Calculated properties

Ir2Pt2AlAs (P4mm) was studied in PET-MAD-S 1.6 (machine-learned potential), where its ΔHf equals -0.28 eV per atom. Within DFT-r2SCAN, a two-dimensional crystal of GeTe is found to have a calculated minimum direct band gap of 1.024 eV. When unstrained Sr2NCl (R-3m) is measured, a = 3.889, c = 20.898 Å (diffraction). Within DFT-PBEsol, Sr2NCl (R-3m) ((0001) plane strained biaxially by -2%) is found to have a unit cell dimension a of 3.776 Å, a c-axis lattice parameter of 21.22 Å, a calculated density of 4.271 g cm⁻³, a nearest-neighbor distance averaged over all atoms of 2.697 Å, a minimum distance from Cl to its nearest neighbors of 3.083 Å and a distance from Cl to its farthest first-shell neighbor of 3.083 Å. Within DFT-r2SCAN, PbSi4Ge5 (I-4m2) (+1% biaxial strain in the (001) plane) is found to have a strain energy Es of 1.995 meV/atom and a mean in-plane stress (negative in compression) of 1.357 GPa. Ag3Zn3Ga2 (P-6m2) was studied in DFT-PBE, where its density of states within about 0.2 eV of the Fermi energy equals 0.239 states/eV per atom. Within DFT-PBEsol, Sn3SiO8 (C2/m) is found to have a mean atomic volume of 11.0 A^3/atom. Within DFT-PBEsol, Sc2O2Se (I4/mmm) is found to have a calculated minimum direct band gap of 2.011 eV. Within PET-OMat-S (machine-learned potential), TaNbP2 (P-6) (remark: without LO-TO splitting) is found to have a maximum zone-center phonon frequency (no LO-TO splitting) of 400 cm^-1. When unstrained LaAlO3 (perovskite) is measured, the band gap is 5.6 eV (d-state bandgap). Within LDA (VWN), cubic LaAlO3 (Pm-3m) (+1.5% uniaxial strain along [111]) is found to have a calculated bandgap energy of 3.42 eV. As measured, unstrained Fe0.5Ni0.5 (alloy, Fm-3m) has a saturation moment per atom of 1.69 μB (experimental value quoted from Swartzendruber et al.). Within DFT-PBEsol, NiFe (R-3m) (+0.5% biaxial strain in the (0001) plane) is found to have a magnetic moment of 1.55 μB/atom. Within DFT-r2SCAN, scheelite-type HfGeO4 is found to have a calculated bandgap energy of 5.02 eV. Within DFT-PBEsol, rock-salt RbI is found to have a hole conductivity effective mass (directional harmonic mean) of 0.975 m₀. Within PET-OMat-S (machine-learned potential), HfZrFeAl (F-43m) is found to have a ΔHf of 0.02 eV per atom. A two-dimensional crystal of VCrCl6 (uniaxial strain εyy = -1%, y in-plane and ⊥ shortest lattice vector) was studied in DFT-HSE06, where its magnetic moment equals 0.62 μB/atom. CuZn5O6 (P31m) was studied in MACE-MPA-0 (machine-learned potential), where its Voigt–Reuss–Hill shear modulus equals 32.33 GPa, its VRH-averaged elastic modulus E equals 89.35 GPa, its elastic stiffness constant C11 equals 172.3 GPa, its elastic stiffness constant C12 equals 112.3 GPa, its elastic stiffness constant C13 equals 94.74 GPa and its elastic stiffness constant C33 equals 184.9 GPa. Within rVV10, AuCu2Co (F-43m) is found to have a magnetic moment of 0.40 μB/atom.